DFT results

According to optB88-vdW, orthorhombic GaN in Fmm2 (P = 1.5 GPa) (remark: without LO-TO splitting) has an ω_max(Γ) of 711 1/cm. As measured, GaN (F-43m) at ambient pressure has a highest zone-centre phonon of 552 cm⁻¹.
According to DFT-PBEsol, zinc-blende ZnS in F-43m (remark: without LO-TO splitting) has an ω_max(Γ) of 279 1/cm. In experiments on it, the highest zone-centre phonon is 277 cm⁻¹ (Raman scattering at room temperature).
According to DFT-PBE, trigonal CuScTe2 in P3m1 (remark: without LO-TO splitting) has an ω_max(Γ) of 218 1/cm.
At the DFT-PBE level, orthorhombic GeTiCSn in Pmm2 (remark: without LO-TO splitting) shows an ω_max(Γ) of 568 1/cm.
At the SevenNet-0 (machine-learned potential) level, Cd2AsCl in P3m1 (remark: without LO-TO splitting) shows an ω_max(Γ) of 201 1/cm.
According to MACE-MPA-0 (machine-learned potential), a sheet of BiSbSeTe2 (+1.6% uniaxial strain in its plane, at right angles to a shortest lattice vector) (remark: without LO-TO splitting) has an ω_max(Γ) of 190 1/cm.
According to Stillinger-Weber (force field), monoclinic Zn2HgCd3Se6 in Cm (remark: without LO-TO splitting) has an ω_max(Γ) of 309 1/cm.
According to DFT-PBE, CuPt-type GaInAs2 ((0001)-plane biaxial strain: +2.4%) (remark: without LO-TO splitting) has an ω_max(Γ) of 237 1/cm.